Crystal; Space group; System; Functional; Remark; Result; measured
cassiterite (SnO2); -; (100) surface plane, film thickness 4.8 Å; PET-OMat-S+D3(BJ) (machine-learned potential); -; E_surf 1.39 J/m2; -
SrZnPF; -; (100) film, slab thickness of about 8 Å; HSE06@PBE; -; ionization potential 4.38 eV; -
orthorhombic CoNiGe2(010); No. 26; film thickness 11.7 Å; r2SCAN; -; "average nearest-neighbor distance 2.303 Å; vertical distance between the film's topmost and bottommost nuclei 10.43 Å; closest atom–atom distance 2.266 Å"; -
CuPt-ordered GaAs0.5Sb0.5(11-20); -; film thickness 8.3 Å; PBE; doubtful: it includes the strain energy of another functional's geometry; E_surf 0.41 J/m2; -
tetragonal PbF2(001); No. 92; film thickness 12.1 Å; r2SCAN; -; E_surf 0.35 J/m2; -
Cd2SnGeO6; R3; neutral Ge vacancy, 40-atom cell, from the pure elements; PET-OMat-S (machine-learned potential); -; formation energy E_f 10.27 eV; -
zinc-blende GeC; F-43m; -; PBE0; -; theoretical band gap Eg 3.32 eV; -
monoclinic Si2CO6; No. 5; -; LDA; -; "cell length a 7.473 Å; length of lattice vector b 4.802 Å; c lattice constant 5.044 Å; cell angle beta (conventional cell) 91.25 °"; -
hexagonal K3B2Ta3O12; No. 189; -; SevenNet-l3i5+D3(BJ) (machine-learned potential); -; ΔHf -2.69 eV atom⁻¹; -
cubic NiAl; No. 198; -; PBE; -; "cell length a 4.628 Å; crystallographic density Dx 5.739 g/cm³; average nearest-neighbor distance 2.416 Å; closest atom–atom distance 2.416 Å"; NiAl (Pm-3m): density 5850 kg/m³
rhombohedral Ga3P3H2; No. 160; sheet, 2-layer; PBE+D3(BJ); doubtful; electron affinity (EA) 2.20 eV; -
tistarite (Ti2O3); -; (0001) surface plane, film thickness 4.6 Å; PBE; -; near-Fermi-level density of states (DOS, window half-width ≈ 0.2 eV) 0.635 states/eV per atom; -
TiO2(B); No. 12; (100) surface plane, film thickness 11.7 Å; PBEsol; -; ionization potential 7.54 eV; TiO2 (anatase, I41/amd): ionisation energy 7.3 eV (valence band maximum relative to vacuum)
β-MgCl2; -; -; r2SCAN+rVV10; -; volume 21.8 Å³/atom; volume 22.68 Å³/atom (diffraction)
monoclinic AlNbAs2Br2; No. 6; -; PBE+D3(BJ); -; wavenumber of the lowest-lying optical phonon at the Brillouin zone centre (negative if imaginary) 47.87 cm-1; -
rhombohedral CdAl(10-10); No. 166; film thickness 6.0 Å; PBE+D3; -; E_surf 0.81 J/m2; -